CHf6 in P-31m, no. 162 by AM05 -> mean density of states in a window of roughly ±0.4 eV centred on E_F 0.832 states/eV per atom
Li2LuS3SeY in Pm, no. 6 by PET-OMat-S+D3(BJ) (machine-learned potential) -> min. optical phonon freq. at Γ (imag. as negative) 68.41 1/cm
CoSn2 in I4/mcm, no. 140 by DFT-LDA -> min. optical phonon freq. at Γ (imag. as negative) 105.0 1/cm
Ag2MgS3SeSn in Cm, no. 8 by HSE06 hybrid DFT -> average volume per atom 25 Å³ per atom
SrMgZn2Ge2 in P-3m1 by DFT-LDA (remark: doubtful: it includes the strain energy of another functional's geometry) -> E_f -0.4 eV per atom
NbO7Sr2Ta in Cm, no. 8, biaxially strained by -1.5% in the (001) plane by B1WC -> calculated minimum direct band gap 5.808 eV
BaN4Sn2Sr in I-4, no. 82, uniaxial strain ε = -1% along [110] by GGA-PBEsol (remark: doubtful) -> ⟨ε_∞⟩ 6.802, polarization-averaged long-wavelength refractive index 2.608
Pb6S3Se2Te in P3m1, no. 156 by HSE06 hybrid DFT -> average volume per atom 36 Å³ per atom
As2SiV3Zr3 in P-62m, no. 189 by GGA-PBEsol -> average volume per atom 16 Å³ per atom
GaO4Ta in F-43m, no. 216, keeping the GaVO4 lattice by HSE06 hybrid DFT -> calculated bandgap energy 6.6 eV; vs experiment: unstrained GaO4Ta (P2/c): band gap 4.61 eV (powder, diffuse reflectance)
TiNiSb in P63mc by GGA-PBEsol -> min. optical phonon freq. at Γ (imag. as negative) 102.8 1/cm, phonon contribution to the basal-plane electrical resistivity at 300 K 159.9 micro-ohm cm, c-axis resistivity due to electron-phonon scattering at 300 K 25.35 micro-ohm cm, λ_ep 0.246, electron mean free path (EMFP) at 300 K 4.554 nm
AgAlSe2 in P3m1, +1% uniaxial strain along [1-100] by GGA-PBEsol -> min. optical phonon freq. at Γ (imag. as negative) 51.47 1/cm